{"compound": "SrAu2Zn", "space_group": "R-3m", "system": "on the lattice of SrRh2Zn", "method": "HSE03+SOC", "computed energy gap [eV]": 0.00}
{"compound": "Ga4NP2As", "space_group": "P-4m2", "method": "GW (G0W0@r2SCAN)", "computed energy gap [eV]": 1.14}
{"compound": "CaGeO₃ perovskite", "space_group": "Pnma, #62", "system": "ε_[001] = -0.5%, uniaxial", "method": "HISS", "computed energy gap [eV]": 4.87}
{"compound": "kesterite-type Cu₂ZnSnSe₄", "system": "uniaxial ε_[001] = -3%, ε_⊥ = 0", "experimental value": "unstrained Cu2ZnSnSe4 (I-4): band gap 1.0 eV", "method": "DFT-HSE06", "computed energy gap [eV]": 0.80}
{"compound": "Pb₅CdS₅Se", "space_group": "P3m1, #156", "system": "uniaxial ε_[0001] = +2%, ε_⊥ = 0", "method": "DFT-r2SCAN", "computed energy gap [eV]": 0.84}
{"compound": "GaAlNP", "space_group": "P3m1, #156", "system": "uniaxial ε_[0001] = +4.5%, ε_⊥ = 0", "method": "DFT (LDA)", "computed energy gap [eV]": 0.00}
{"compound": "Ir₄BiSb₃P₄", "space_group": "P1, #1", "method": "DFT-r2SCAN", "computed energy gap [eV]": 0.76}
{"compound": "Pd₅Pb₇", "space_group": "I4mm, #107", "system": "at the lattice parameters of Pd₅Sn₇", "method": "DFT-HSE06", "computed energy gap [eV]": 0.00}
{"compound": "Cu₂SiS₃", "space_group": "Imm2, #44", "experimental value": "Cu2SiS3 (phase not stated): band gap 2.56 eV", "method": "HISS+SOC", "computed energy gap [eV]": 1.69}
{"compound": "cubic perovskite CsMgCl3", "space_group": "Pm-3m", "experimental value": "CsMgCl3 (P63/mmc): band gap 8.5 eV", "method": "DFT-HSE06", "computed energy gap [eV]": 5.47}
{"compound": "CdBeSSe", "space_group": "Pmn2₁, #31", "system": "(001) plane strained biaxially by +2.4%", "method": "DD-r2SCANH", "computed energy gap [eV]": 3.46}
{"compound": "Ge3Si", "space_group": "Pmma", "system": "-1.5% biaxial strain in the (010) plane", "method": "GFN1-xTB (tight binding)", "computed energy gap [eV]": 0.00}
{"compound": "Ga₂AlN₂P", "space_group": "Imm2, #44", "system": "under biaxial strain of +2.4% in the (001) plane, other dimensions fixed", "method": "DFT-HSE06", "computed energy gap [eV]": 1.05}
{"compound": "Ag₂GeSeTe₂", "space_group": "Cmc2₁, #36", "method": "HISS+SOC", "computed energy gap [eV]": 0.77}
{"compound": "Pd₃Au₃Cu₃InSn₂", "space_group": "P1̄, #2", "method": "DFT-r2SCAN", "computed energy gap [eV]": 0.00}
{"compound": "KTbS₂", "space_group": "R3̄m, #166", "method": "DFT-HSE06", "computed energy gap [eV]": 3.06}
{"compound": "Cd4Hg2Se4TeS", "space_group": "Cm", "method": "r2SCANh+SOC", "computed energy gap [eV]": 0.65}
{"compound": "TaPt₅", "space_group": "Cmmm, #65", "system": "under an applied pressure of 4 GPa", "method": "DFT-r2SCAN", "computed energy gap [eV]": 0.00}
{"compound": "Y2In3Al3", "space_group": "Pmmm", "method": "DFT-r2SCAN", "computed energy gap [eV]": 0.00}
{"compound": "MgHg₂ZnTe₄", "space_group": "P4̄m2, #115", "method": "DFT-HSE06", "computed energy gap [eV]": 1.13}
{"compound": "GaAl₅PAs₅", "space_group": "P3m1, #156", "system": "under biaxial strain of +2.4% in the (0001) plane, other dimensions fixed", "method": "DFT-HSE06", "computed energy gap [eV]": 1.81}
{"compound": "half-Heusler LiAlSn", "method": "revTPSS", "computed energy gap [eV]": 0.00}
{"compound": "YAgSe₂", "space_group": "P2/m, #10", "method": "LAK", "computed energy gap [eV]": 2.08}
{"compound": "Ba2CaMgZn2Se6", "space_group": "C2/m", "method": "DFT-HSE06", "computed energy gap [eV]": 2.77}